Computed values

We ran r2SCAN+U on Fe2O(PO4) [C2/c] and found that its volume per atom is 11.2 A^3/atom. In the lab, Fe2O(PO4) (C2/c) shows a volume of 11.10 Å³/atom (diffraction).
We ran r2SCAN on SrRhHgH [P-6m2] and found that its volume per atom is 18.5 A^3/atom.